Simulation summary

(11-20)-oriented AgCu4Al3 surface [No. 156], thickness t = 4.1 Å | SevenNet-0 (machine-learned potential) | surface energy: 1.07 J/m²
ordered Sr0.5Ca0.5UO4 [No. 10] | DFT-r2SCAN | formation enthalpy: -3.46 eV atom⁻¹
(10-11)-oriented Hf5N4 surface [No. 166], thickness t = 11.0 Å | DFT-r2SCAN | workfunction: 3.87 eV
ordered Ba2.5Sr2.5Mg [No. 12], V_Ba^0 (next to 4 Ba and 8 Sr), supercell of 36 atoms | HSE12 | D(E) averaged from about 0.4 eV below to about 0.4 eV above E_F: 1.060 states/eV per atom
Tl2HgBr4 [C2/m], (001) surface, 22.2 Å film | DFT-PBEsol | E_vac − E_VBM: 5.72 eV
(11-20)-oriented Ti4InC2P surface [No. 187], thickness t = 7.8 Å | r²SCAN+SOC | D(E) averaged from about 0.2 eV below to about 0.2 eV above E_F: 0.519 states/eV per atom
IrCo5 [No. 189], Zn_Co (next to 9 Co and 3 Ir), 1-in-30 replacement | PET-OMat-S (machine-learned potential) | substitutional energy: 0.11 eV
HfSe3 (hafnium triselenide) [No. 11], Te_Se (site 2 of 3), 1-in-24 replacement | HISS+SOC | calculated largest energy gap near the Fermi level: 1.088 eV | calculated energy of the lowest unoccupied state relative to the highest occupied state: 1.088 eV; vs observed: undoped HfSe3 (P21/m): band gap = 1.02 eV
Pd8AuIn2 [C2/m], (001) surface, 18.1 Å film | DFT-PBEsol | D(E) averaged from about 0.2 eV below to about 0.2 eV above E_F: 0.619 states/eV per atom
(11-20)-oriented BaLaZn2Si2 surface [No. 164], thickness t = 4.2 Å | DFT-r2SCAN | surface energy: 1.01 J/m²
Pd7InGe2 [No. 69], Si_Ge, 1-in-6 replacement | DFT-r2SCAN | lattice constant a: 5.699 Å | lattice parameter b: 5.699 Å | lattice parameter c: 19.80 Å | average of the 8 shortest interatomic distances from the doping site: 2.452 Å | ΔV/V (per-atom volumes): -0.654 %
ordered Li0.5Na0.5PbBr2.5Cl0.5 [No. 1] | DFT-r2SCAN | calculated VBM–CBM gap: 3.66 eV
Mo3VSe7Te [Cm] | HSE06+D3(BJ) | D(E) averaged from about 0.4 eV below to about 0.4 eV above E_F: 0.292 states/eV per atom
SrPd2Al [No. 194], Pd_Al^0, supercell of 32 atoms | DFT-PBEsol | D(E) averaged from about 0.4 eV below to about 0.4 eV above E_F: 0.437 states/eV per atom
(110)-oriented RhCo surface [No. 123], thickness t = 9.2 Å | WC | calculated VBM–CBM gap: 0.00 eV
(100)-oriented CoAg3Cu2 surface [No. 12], thickness t = 12.3 Å | HSE12 | D(E) averaged from about 0.2 eV below to about 0.2 eV above E_F: 0.211 states/eV per atom | spin polarization P close to the Fermi level: -3.64 % | maximum local spin moment: 2.003 Bohr magnetons